Computed values

| Compound | Space group | System | Method | Remark | Result | measured |
|---|---|---|---|---|---|---|
| orthorhombic SnPd | Pnma, No. 62 | - | PET-OMat-S (machine-learned potential) | - | G_VRH 30.69 GPa; Hill-averaged Young's modulus 82.93 GPa; ν_VRH 0.351; polycrystalline longitudinal elastic wave velocity v_l 3.776 km s⁻¹; shear sound speed (polycrystalline) 1.808 km s⁻¹; Debye temperature (elastic) 223.3 K | - |
| trigonal FeCu3C6N6 | P-31m, No. 162 | - | r²SCAN | doubtful: the cells may be in different spin or electronic states, so their differences needn't come from the stated change | D(E) averaged from about 0.4 eV below to about 0.4 eV above E_F 0.366 states/eV per atom; spin polarization near the Fermi level -69.84 %; maximum spin magnetic moment on a single atom 0.514 μ_B | - |
| orthorhombic Pd4InSn2Sb | Pmm2, No. 25 | - | r²SCAN | - | D(E) averaged from about 0.2 eV below to about 0.2 eV above E_F 0.382 states/eV per atom; G_VRH 27.00 GPa; Hill-averaged Young's modulus 74.99 GPa; ν_VRH 0.389; polycrystalline longitudinal elastic wave velocity v_l 3.888 km s⁻¹; shear sound speed (polycrystalline) 1.660 km s⁻¹ | - |
| tetragonal Ba2CuFeO3S | P4/nmm, No. 129 | -1.2% (100) biaxial strain | LDA | - | magnetic moment 0.56 μ_B/atom | - |
| MgZnPbSnTe4 | P2/m | - | r²SCAN | - | theoretical E_g 0.00 eV | - |
| CsMnCl3 | Pm-3m | +3% biaxial strain in the (001) plane, other dimensions held | HSE | - | theoretical E_g 5.29 eV | - |
| monoclinic In3GaAl4SbAs7 | Pm, No. 6 | +2.4% (100) biaxial strain | GGA-PBEsol | - | volume per atom 26.2 Å^3/atom | - |
| tetragonal La2Rh4PdBi3 | P-4m2, No. 115 | - | GGA-PBEsol | - | lowest zone-center optical phonon frequency (negative if imaginary) 39.74 cm^-1 | - |
| hexagonal CoPtNi6 | P-6m2, No. 187 | - | HSE | doubtful: the cell isn't fully relaxed | D(E) averaged from about 0.2 eV below to about 0.2 eV above E_F 0.273 states/eV per atom; spin polarization near the Fermi level -25.92 %; maximum spin magnetic moment on a single atom 2.366 μ_B | - |
| cubic Laves phase HfFe2 | - | - | PET-OMat-S (machine-learned potential) | - | G_VRH 66.10 GPa; Hill-averaged Young's modulus 166.2 GPa; second-order elastic constant C11 187.2 GPa; second-order elastic constant C12 77.48 GPa; second-order elastic constant C44 74.87 GPa; ν_VRH 0.257 | - |
| orthorhombic Sc4P2SbAsO16 | Immm, No. 71 | +1.2% uniaxial strain parallel to [010] | GGA-PBEsol | - | optical absorption threshold at 10 per micron 4.465 eV; reflectivity at 589 nm 15.36 %; n at 589 nm 2.286; optical constant k at λ = 589 nm 0.076; n at 193 nm 2.285; optical constant k at λ = 193 nm 0.841 | - |
| BaMoW2Se3 | P21/m | - | HSEsol | - | theoretical E_g 0.00 eV | - |
| trigonal HfTi2Se6 | P-31m, No. 162 | ordered, space group P-31m, 67% unlike pairs | LDA | - | D(E) averaged from about 0.4 eV below to about 0.4 eV above E_F 0.365 states/eV per atom | - |
| tetragonal Mg2LaInSi | I4mm, No. 107 | - | r²SCAN | - | D(E) averaged from about 0.2 eV below to about 0.2 eV above E_F 0.539 states/eV per atom | - |
| palmierite-type Ba3Nb2O8 | - | +1% equibiaxial strain in (0001), other strain components zero | HSE | - | theoretical E_g 6.10 eV | - |
| orthorhombic corrosive sublimate (HgCl2) | Pnma, No. 62 | +3% (100) biaxial strain | HSE06+D3 | doubtful: two programs disagree under rev-vdW-DF2 | b lattice parameter 6.361 angstrom | HgCl2 (Pnma): a = 12.735, b = 5.963, c = 4.325 Å (diffraction, on the paper's own axes) |
| RbLiH2Br2Cl2 | C2 | +2.4% uniaxial strain along [010] | revTPSS | - | theoretical lowest direct band-gap energy E_dir 4.951 eV | - |
| high-temperature La2WO6 | - | -1.5% (001) biaxial strain | TASK | - | average electron effective mass 1.78 m₀ | - |
| monoclinic Mg4S2I3Br | Cm, No. 8 | cell parameters taken from Mg4Se2I3Br | r²SCAN+D3(BJ)-ATM | doubtful | average electron effective mass 0.46 m₀ | - |
| tetragonal KLaSn2O6 | P4/mmm, No. 123 | - | MACE-MPA-0 (machine-learned potential) | - | volume per atom 13.8 Å^3/atom | - |
| trigonal SnPbMg2Se2Te2 | P3m1, No. 156 | -2% (0001) biaxial strain | LDA | - | average electron effective mass 0.33 m₀ | - |
| trigonal silver indium ditelluride (AgInTe2) | P3m1, No. 156 | - | PET-OMAD-S (machine-learned potential) | - | volume per atom 33.4 Å^3/atom | AgInTe2 (I-42d): volume 33.02 Å³/atom (diffraction) |
| orthorhombic InAl3P4 | Amm2, No. 38 | -2% (100) biaxial strain | HSE | - | theoretical lowest direct band-gap energy E_dir 2.123 eV | - |
| triclinic C13H6Se12 | P-1, No. 2 | - | PET-MAD-S 1.6 (machine-learned potential) | doubtful: it includes the strain energy of another functional's geometry | ΔH_f 0.37 eV per atom | - |
| rock-salt gallium monotelluride | - | - | SCAN | - | theoretical E_g 0.00 eV | GaTe (C2/m): band gap 1.69 eV |
| tetragonal calcium molybdenum oxide (CaMoO4) | P4/nbm, No. 125 | - | HSE | - | theoretical lowest direct band-gap energy E_dir 4.535 eV; median photon energy of the optical transitions 9.403 eV | CaMoO4 (I41/a): band gap 3.87 eV (powder, optical band gap) |
| Mg2CdZnS4 | P3m1 | -1.2% biaxial strain in the (0001) plane | r²SCAN | - | volume per atom 22.2 Å^3/atom | - |
| tetragonal Ta3Fe2Au | P4/mmm, No. 123 | - | r²SCAN | doubtful: a missing or small moment may come from starting with too little spin, or none | D(E) averaged from about 0.2 eV below to about 0.2 eV above E_F 0.771 states/eV per atom | - |
| bcc aluminium | - | P = 2.5 GPa | SCAN | - | D(E) averaged from about 0.2 eV below to about 0.2 eV above E_F 0.408 states/eV per atom; mean Fermi velocity ⟨v_F⟩ 16.44 10⁵ m/s | - |
| tetragonal LuSnO | P4/nmm, No. 129 | - | r²SCAN | - | B_0 83 GPa | - |
| tetragonal Zr5GaGe2 | I4/mcm, No. 140 | - | r²SCAN | - | density ρ 7.053 g/cc; average distance from each atom to its closest neighbor 2.803 angstrom; a-axis length 10.77 angstrom; cell parameter along the c axis 5.448 angstrom; avg. NN distance at the Ge site (10 neighbors) 2.972 angstrom | - |
| cubic MgY2Ag | Fm-3m, No. 225 | - | PET-OMat-S (machine-learned potential) | - | volume per atom 25.7 Å^3/atom | - |